First-principles data

LAK gives TaC (P63/mmc) an electronic density of states near the Fermi level (within about 0.2 eV) of 0.390 states/eV per atom and a mean carrier speed at the Fermi energy of 6.747 10⁵ m/s.
GGA-PBE gives cubic CaCu3Ti4O12 (calcium copper titanate) (Im-3) a formation enthalpy of -2.31 eV/atom.
revPBE gives CdSnCu2S4 (C2) (remark: doubtful: it includes the strain energy of another functional's geometry) a formation enthalpy of -0.18 eV/atom.
GGA-PBE predicts that rhombohedral InAlMgO4 (R3m) ([11-20]–[0001] shear strain: +4.5%) has a mean nearest-neighbour distance of 1.958 Å, a shortest In–X distance (X in the first shell) of 2.185 Å and a maximum first-shell bond length around indium of 2.241 Å.
LDA predicts that monoclinic In2GaAlS6 (Cm) has an electron effective mass of 0.17 m_e.
rVV10 gives monoclinic CrBr2 (chromium(II) bromide) (C2/m) (under 1.5 GPa) (remark: not the ground state) a net magnetization of 1.33 μB/atom.
GGA-PBE gives trigonal In2GaSb3 (P3m1) an a-axis length of 4.601 Å, a unit-cell parameter c of 22.51 Å, a density of 5.348 g/cm³ and a mean nearest-neighbour distance of 2.784 Å.
GGA-PBE gives monoclinic NiPdIn2 (C2/m) an electronic density of states near the Fermi level (within about 0.4 eV) of 0.445 states/eV per atom.
revPBE gives tetragonal RbNaCuBr4 (I-4m2) (remark: doubtful: the smearing may have much effect on the result) a maximum site-projected spin moment of 0.000 Bohr magnetons.
PBE+D3(BJ) predicts that orthorhombic BeZnSeTe (Pmm2) (remark: without LO-TO splitting) has a highest optical phonon frequency at Γ of 417 cm^-1.
HSE06@PBE predicts that orthorhombic HAlSe2 (Pnma) has a calculated energy band gap of 3.02 eV.
SevenNet-0 (machine-learned potential) predicts that monoclinic SnCd3Se2Te2 (Pm) (remark: doubtful: it includes the strain energy of another functional's geometry) has a formation enthalpy of -0.39 eV/atom.
GGA-PBE predicts that rhombohedral Ru2PtNiAl4 (R-3m) has an average volume per atom of 13.4 Å3/atom.
GGA-PBE predicts that orthorhombic TaNb3Sb4 (Pmm2) has an average volume per atom of 21.8 Å3/atom.
GGA-PBEsol gives orthorhombic Rb2Zn3GeAs4 (C222) an average volume per atom of 24.1 Å3/atom.
r²SCAN gives monoclinic MgZnO2 (Cm) (uniaxially strained by +2.4% along [010]) a maximum first-shell bond length around zinc of 1.995 Å and an average transverse strain of -0.889 %.
GGA-PBEsol gives monoclinic Ni2AuCuSn4 (P2/m) an average volume per atom of 18.4 Å3/atom.
PBE+D3(BJ) gives orthorhombic WSnS4 (Pmma) (uniaxially strained by +0.5% along [010]) a maximum first-shell bond length around sulfur of 2.436 Å and an average transverse strain of -0.127 %.
GGA-PBEsol predicts that L10 FeNi has an average volume per atom of 10.8 Å3/atom. Experimentally, it has a volume of 11.49 Å³/atom (diffraction).
GGA-PBEsol predicts that tetragonal Cd5S2Se2Te (I-4m2) (-4.5% axial strain along [001] at fixed cross-section) (remark: without LO-TO splitting) has a highest optical phonon frequency at Γ of 290 cm^-1.
LDA gives tetragonal MgCuAsBr (P4/mmm) an average volume per atom of 18.7 Å3/atom.
GGA-PBE predicts that monoclinic Ti3VO8 (C2/m) ([010]–[100] shear strain: +5.4%) has a net magnetization of 0.08 μB/atom.
MACE-MPA-0 (machine-learned potential) gives monoclinic Y2Sc2AlInP6 (P2/m) a bulk modulus B_0 of 89 GPa.
CHGNet 0.3.0 (machine-learned potential) predicts that hexagonal ScAl3C3 (P63/mmc) (+1% axial strain along [0001] at fixed cross-section) has a lowest zone-centre optic mode frequency (negative when imaginary) of -99.69 cm^-1.